Simulation summary

compound; space group; observed; functional; remark; net magnetization [μB/atom]
NaGaSi2O6; Pbca, no. 61; -; BEEF-vdW; -; 0.00
double perovskite Sr2CoMoO6; I4/m, no. 87; -; r2SCAN; the magnetic order is undecided; 0.00
ilmenite-type cobalt titanium trioxide; -; -; r²SCAN+U; -; 0.00
Mn3Co20B6; Fm-3m, no. 225; Mn3Co20B6 (alloy, Fm-3m): saturation moment per atom 0.6931 μB (6 K, SQUID magnetometry); r2SCAN; -; 1.30
BaMgPbAs2; R-3m, no. 166; -; rev-vdW-DF2; -; 0.00
Sr2TiSnN4; I-4, no. 82; -; r2SCAN; -; 0.00
cobalt sulfoantimonide; P2_13, no. 198; -; r2SCAN; -; 0.00
Ti2Cd2B3; R-3m, no. 166; -; r²SCAN+rVV10; -; 0.00
Ca3Ta2O8; P-1, no. 2; -; HSE06; -; 0.00
BaAl2Te4; I422; -; r²SCAN+rVV10; -; 0.00
Cs3Pd6In2Sn4; P-3m1; -; r²SCAN+rVV10; -; 0.00
diiron trioxide; C2/m, no. 12; Fe2O3 (γ): saturation moment per atom 0.472 μB (4.2 K); r²SCAN+U; -; 0.00
thorium brannerite (ThTi2O6); -; -; r2SCAN; -; 0.00
NaTa7Sn2C6; R3m, no. 160; -; LDA; -; 0.00
Na6SbP; I4_1/amd, no. 141; -; HSE06; -; 0.00
Al4AsP3; P2/m; -; r2SCAN; -; 0.00